| Crystal | Symmetry | System | Functional | Remark | Result | observed |
|---|---|---|---|---|---|---|
| SbVSe4 | P-6m2 | spins antiparallel between neighbouring (10-10) planes | SCAN | - | magnetic moment per atom 0.00 μB/atom | - |
| PbTiO3 | Pm-3m | using the PbHfO3 cell parameters | B3LYP | - | computed minimum direct band gap 3.175 eV | - |
| AgInCl4 | C2/m | (100) plane strained biaxially by +0.75% | HSE06 | - | computed Eg 2.67 eV | - |
| tetragonal BiOI | P4/nmm | -0.8% biaxial strain in the (001) plane | PBE+D3(BJ) | - | energy relative to the unstrained structure 1.361 meV per atom; average in-plane stress (σxx + σyy)/2 (tensile > 0) -1.042 GPa | - |
| w-BN | P6_3mc | +1.5% uniaxial strain parallel to [0001] | r2SCAN | - | average volume per atom 6.0 A^3/atom | unstrained BN (F-43m): volume = 5.91 Å³/atom (diffraction) |
| 3C-SiC | F-43m | - | HSE06+D3(BJ) | - | computed Eg 2.25 eV | band gap = 2.2 eV (3C, 298 K) |
| Na2Mg2SiSe | Pmm2 | - | PW91 | - | average volume per atom 28.1 A^3/atom | - |
| ScIn3O6 | R3 | +1% uniaxial strain parallel to [11-20] | LDA | doubtful | mh* (harmonic average over directions) 1.892 m0 | - |
| Hf6AlSiC4 | P-6m2 | on the lattice of Ti6AlSiC4 | WC | - | computed Eg 0.00 eV | - |
| NbSF2 | P4/mmm | (001) plane strained biaxially by -1.5% | PBEsol | - | strain perpendicular to the (001) plane 0.181 % | - |
| VNbO4 | I-4m2 | - | LDA | - | magnetic moment per atom 0.30 μB/atom | - |
| Th2P2SeS | P21/m | at 3 GPa | r2SCAN | - | average volume per atom 21.9 A^3/atom | - |